Calculated properties

Q: What does r2SCAN meta-GGA give for D03 Fe3Al(331) surface?
A: The work function is 4.33 eV.

Q: What does DFT (PBEsol) give for BaCr2As2(001) surface (I4/mmm, tetragonal)?
A: The surface energy per unit area is 0.74 J/m².

Q: What does DFT (PBEsol) give for C54 TiGe2 (Fddd)?
A: The average volume per atom is 15.5 Å^3/atom.
Measurements on TiGe2 (Fddd) find a volume of 15.97 Å³/atom (diffraction).

Task: estimate the HSE06 hybrid DFT result for alpha-Sr3(PO4)2 (R-3m).
Answer: average volume per atom 12.9 Å^3/atom
Experiment gives it a volume of 12.76 Å³/atom (300 K, diffraction).

Q: What does r2SCAN meta-GGA give for Y4GaS2 (Cmcm, orthorhombic)?
A: The G is 40.6 GPa and the Young's modulus E is 104 GPa.

Task: estimate the r2SCAN meta-GGA result for Sr3Ni2H9 (P-3m1, trigonal).
Answer: G 42 GPa and Young's modulus E 101 GPa

Task: estimate the the RPA on the volume (on r2SCAN's orbitals) result for HgSO4·H2O (Pna21).
Answer: V_0 (RPA) 10.50 Å^3/atom

Task: estimate the r2SCAN meta-GGA result for FeCuZn(110) surface (P4/nmm, tetragonal).
Answer: work function 4.78 eV

Q: What does r2SCAN, on the structure from r2SCAN, of the electrons alone, at long wavelengths give for Th2N2Te (I4/mmm, tetragonal)?
A: The refractive index from the r2SCAN meta-GGA is 2.914 and the r2SCAN birefringence is 0.218.

Q: What does AFQMC on cohesion (with the RPA's size correction) give for pseudocubic Si3P4 (P-43m, cubic)?
A: The AFQMC atomization energy per atom is 4.17 eV/atom and the proportion of the cohesion energy arising from correlation effects is 49.6 %.

Q: What does r2SCAN+rVV10 give for K4P2O6·4H2O (Cc)?
A: The volumetric mass density is 2.26 g/cc, the formation energy ΔE_cp relative to the most competing phases is 37 meV atom⁻¹ and the crystal binding energy relative to isolated atoms is 4.15 eV/atom.

Task: estimate the r2SCAN meta-GGA result for Hf2Mn3Ni (R-3m, rhombohedral).
Answer: volumetric mass density 10.39 g/cc, formation energy ΔE_cp relative to the most competing phases 13 meV atom⁻¹, crystal binding energy relative to isolated atoms 4.77 eV/atom and density of states at the Fermi energy 0.66 per eV per atom

Task: estimate the r2SCAN meta-GGA result for the (331) surface of half-Heusler ScPtSb (F-43m) (remark: may be polar).
Answer: surface energy per unit area 1.49 J/m²

Task: estimate the r2SCAN meta-GGA result for Ba6N3Br2F (P-3m1, trigonal).
Answer: volumetric mass density 5.34 g/cc, formation energy ΔE_cp relative to the most competing phases 4 meV atom⁻¹ and crystal binding energy relative to isolated atoms 4.13 eV/atom

Task: estimate the r2SCAN+DMFT at 600 K with a fixed double counting, paramagnetic result for ScNbSi (P4/nmm, tetragonal).
Answer: DMFT spectral gap in the paramagnetic state 0.0 eV, mass renormalisation factor within DMFT 1.03, coefficient of the T-linear electronic heat capacity per formula unit in DMFT 8.5 mJ/(mol K²), maximum DMFT instantaneous local moment √⟨m_z²⟩ 1.71 Bohr magnetons and maximum single-axis long-lived local moment of the paramagnetic phase from DMFT 0.10 Bohr magnetons

Q: What does r2SCAN meta-GGA give for MnPt7 (Fm-3m, cubic)?
A: The largest atomic magnetic moment is 4.20 Bohr magnetons, the magnetization is 0.00 T, the unsigned degree of spin polarisation at E_F is 0.00 % and the FM stabilisation energy against the most favourable competing order is -46 meV per magnetic atom.

Q: What does r2SCAN meta-GGA give for L12 Ti3Al?
A: The relative mass taken up as H2 in the first step is 0.59 %.

Q: What does HSE06 hybrid DFT give for Er2O2Se (P-3m1, trigonal)?
A: The volumetric mass density is 8.89 g/cc and the formation energy ΔE_cp relative to the most competing phases is -78 meV atom⁻¹.

Task: estimate the diffusion Monte Carlo on cohesion (with LDA's fixed nodes, against r2SCAN+rVV10) result for Mg2P2Se6 (R-3).
Answer: diffusion Monte Carlo correction to the cohesive energy -0.16 eV/atom

Q: What does HSE06 hybrid DFT give for NaV3O7 (P1)?
A: The computed E_g is 2.55 eV.

Q: What does HSE06 hybrid DFT give for Ag2PdP2O7 (C2/c) (remark: relaxed again to a c axis 7% longer than its try's)?
A: The B (HSE06) is 60 GPa, the HSE06 shear modulus G is 12 GPa and the Young's modulus E from the HSE06 hybrid functional is 32 GPa.

Task: estimate the r2SCAN meta-GGA result for ScFeSi2 (Cmce, orthorhombic).
Answer: ΔE_f -0.57 eV/atom

Q: What does r2SCAN+U give for Ba2Ti11O24 (P1, triclinic)?
A: The bulk modulus B_0 is 127 GPa.

Q: What does r2SCAN meta-GGA give for Ba10Gd4YCu15O35 (Pmmm, orthorhombic)?
A: The average volume per atom is 13.3 Å^3/atom.

Task: estimate the the RPA on a reaction (on r2SCAN's orbitals) result for alpha-Na3AlH6.
Answer: RPA H2 removal energy averaged over the entire H2 content 0.96 eV per molecule

Task: estimate the r2SCAN+rVV10 result for PON9(12-1) surface (P2_1/c, monoclinic).
Answer: surface energy per unit area 0.16 J/m²

Q: What does r2SCAN meta-GGA give for Y3Cu2 (P4/mbm) (remark: the magnetic order is undecided)?
A: The net magnetic moment μ is 0.00 Bohr magnetons per atom.

Q: What does r2SCAN meta-GGA give for Mn3Fe4 (I4/mmm, tetragonal) (remark: the magnetic order is undecided)?
A: The net magnetic moment μ is 0.54 Bohr magnetons per atom.

Q: What does diffusion Monte Carlo on cohesion (with LDA's fixed nodes, against r2SCAN) give for Sr3P14 (P2_1/c, monoclinic)?
A: The diffusion Monte Carlo correction to the cohesive energy is -0.09 eV/atom.

Task: estimate the r2SCAN meta-GGA result for LaMn2Si2 (I4/mmm, tetragonal).
Answer: net magnetic moment μ 0.00 Bohr magnetons per atom
Measurements on it find a net moment of 0.688 μB/atom (give or take 0.08, the ferromagnetic component of a canted order, at 3 K, by neutron diffraction, on a powder).

Task: estimate the r2SCAN+rVV10 result for SiAs4S8 (F-43m, cubic).
Answer: volumetric mass density 3.42 g/cc, formation energy ΔE_cp relative to the most competing phases 80 meV atom⁻¹ and crystal binding energy relative to isolated atoms 3.43 eV/atom

Q: What does r2SCAN+U give for La2Mo3O12 (C2/c, monoclinic)?
A: The average volume per atom is 15.2 Å^3/atom.
When La2Mo3O12 (C2/c) is measured, the volume is 15.21 Å³/atom (diffraction).